Simulation summary

Y$_3$AuAl$_3$Ge$_2$ in P$\bar{6}$2m, hexagonal by r2SCAN+SOC => near-Fermi-level density of states (DOS, window half-width ≈ 0.2 eV) 0.444 states/eV per atom
body-centered cubic molybdenum, ε$_{biax}$ = -0.8% in the (110) plane by r2SCAN+D3(BJ) => near-Fermi-level density of states (DOS, window half-width ≈ 0.2 eV) 0.568 states/eV per atom, average Fermi velocity 8.445 10⁵ m/s, free-carrier plasma energy averaged over all directions 8.907 eV, orientationally averaged ρλ figure of merit 6.037 10⁻¹⁶ Ω m², elastic strain energy 3.068 meV atom⁻¹, average in-plane stress (tensile positive) -4.075 GPa [expt.: Mo (Im-3m): product of resistivity and mean free path = 7.7 10⁻¹⁶ Ω m² (film, 295 K, by Fuchs' model, Fuchs-Sondheimer fit of resistivity against thickness); unstrained Mo (Im-3m): plasma energy = 7.5 eV]